Simulation summary

[MEAM (force field)] MnFe3 intermetallic in Pmm2, under biaxial strain of +1.6% in the (010) plane, other dimensions fixed: energy relative to the unstrained cell = 6.616 meV/atom, mean in-plane stress, positive in tension = 5.333 GPa
[PBE+D3] ordered Mg0.25Zn0.75S0.5Se0.5 in P3m1: volume = 22 Å³ per atom
[PET-MAD-S 1.6 (machine-learned potential)] ordered CdS0.5Se0.5 in R-3m: elastic constant C44 = 34.04 GPa, Poisson's ratio (Hill average) = 0.304, longitudinal speed of sound in a polycrystal = 4.240 km/s, transverse speed of sound in a polycrystal = 2.249 km/s, elastic Debye temperature = 269.0 K
[PBE] CuCd3 intermetallic in Pm-3m: density of states within about 0.2 eV of the Fermi level = 0.340 states/eV per atom, mean Fermi velocity = 11.99 10⁵ m/s, shear modulus (Hill average) = 10.62 GPa, Young's modulus (Hill average) = 30.18 GPa, elastic constant C11 = 80.09 GPa, elastic constant C12 = 54.97 GPa
[PBEsol] scandium silver copper chloride Sc2AgCuCl8 in P-4, (110)-plane biaxial strain: +1.5%: volume = 28 Å³ per atom
[PET-OMAD-S (machine-learned potential)] ordered W0.5Mo0.5O3 in Cmm2 (remark: without LO-TO splitting): highest zone-center phonon frequency = 1010 cm⁻¹
[PBE] ZrTiTa2Ir4Si4 in Pm, -2% biaxial strain in the (001) plane: volume = 15 Å³ per atom
[PBE0] MoSSe in P-6m2, (0001)-plane biaxial strain: +1%: calculated smallest direct gap = 1.832 eV
[MACE-MPA-0 (machine-learned potential)] ordered Ta0.5Nb0.5Ru in P4/mmm: bulk modulus = 202 GPa
[PBE] Hf2V intermetallic in P-3m1, (0001)-plane biaxial strain: +1%: strain normal to the (0001) plane = -0.865 %
[PBEsol] In in I4/mmm: volume = 26 Å³ per atom [experiment: volume = 25.49 Å³/atom (diffraction)]
[PBEsol] CoPt2Ni intermetallic in Cm: formation energy = -0.1 eV per atom
[PET-OMat-S+D3(BJ) (machine-learned potential)] Mo3WS8 in Imm2, +2% biaxial strain in the (010) plane: energy relative to the unstrained cell = 11.40 meV/atom, mean in-plane stress, positive in tension = 5.047 GPa
[PBE] LiSbO3 in R-3, (11-20)-plane biaxial strain: -1.5%: mean electron effective mass = 0.44 electron masses
[PBEsol] SnGe2Si2 in Cm, +1.5% biaxial strain in the (001) plane: energy relative to the unstrained cell = 4.362 meV/atom, mean in-plane stress, positive in tension = 1.990 GPa
[PBE+D3(BJ)] ordered TaW0.5Mo0.5S4 in Cm: shortest distance from W to its first shell of neighbours = 2.416 Å, longest distance from W to its first shell of neighbours = 2.421 Å
[PBEsol] WMo2CrN4 in P3m1, -4.5% uniaxial strain along [0001]: volume = 9 Å³ per atom
[r2SCAN] CsI in Fm-3m: volume = 59 Å³ per atom [experiment: CsI (Pm-3m): volume = 47.62 Å³/atom (diffraction)]
[LDA] α-BeCl2 in Ibam, uniaxial strain ε = +1.5% along [001]: mean electron effective mass = 0.37 electron masses
[HSEsol] ordered W0.75Mo0.25Se2 in Pmm2, (010)-plane biaxial strain: +1.5%: calculated band gap = 1.2 eV
[optB88-vdW] GeSSe in P3m1: volume = 22 Å³ per atom
[PBE] ordered Cd0.5Zn0.5O in P-4m2: lattice constant a = 3.418 Å, lattice constant c = 4.962 Å, density = 6.008 g/cm³, mean distance to the nearest neighbour = 2.066 Å, shortest distance from Cd to another atom = 2.217 Å
[SCAN] Li2PdAl intermetallic in F-43m: density of states within about 0.2 eV of the Fermi level = 0.346 states/eV per atom, mean Fermi velocity = 8.898 10⁵ m/s
[PBEsol] ordered Ge0.9Si0.1 in I-4m2: lowest optical phonon at the zone centre (negative if imaginary) = 61.06 cm⁻¹
[MACE-MPA-0 (machine-learned potential)] gallium niobium carbide GaNbC2 in R3m (remark: without LO-TO splitting): highest zone-center phonon frequency = 494 cm⁻¹
[B3LYP] BNbO4 in Cmmm, keeping the BVO4 lattice: calculated band gap = 1.0 eV
[PBE] ZrSi4GeN8 in I-4, -0.8% biaxial strain in the (001) plane: energy relative to the unstrained cell = 0.949 meV/atom, mean in-plane stress, positive in tension = -1.747 GPa
[LDA] graphite (C) in P63/mmc, under biaxial strain of +1% in the (0001) plane, other dimensions fixed: energy relative to the unstrained cell = 6.560 meV/atom, mean in-plane stress, positive in tension = 12.57 GPa
[LDA] wurtzite AlSb in P63mc, -3% biaxial strain in the (0001) plane: hole mass (harmonic mean over directions) = 0.238 m_e, energy relative to the unstrained cell = 21.53 meV/atom, mean in-plane stress, positive in tension = -4.218 GPa [experiment: unstrained AlSb (F-43m): hole mass = 0.4 m_e (mean value)]
[PBEsol] SnGe2O6 in C2: volume = 15 Å³ per atom
[rSCAN] rutile VO2: calculated band gap = 0.0 eV [experiment: VO2 (phase not stated): band gap = 0.6 eV (insulating phase)]
[RPBE] PtCdPb intermetallic in P-43m: density of states within about 0.4 eV of the Fermi level = 0.473 states/eV per atom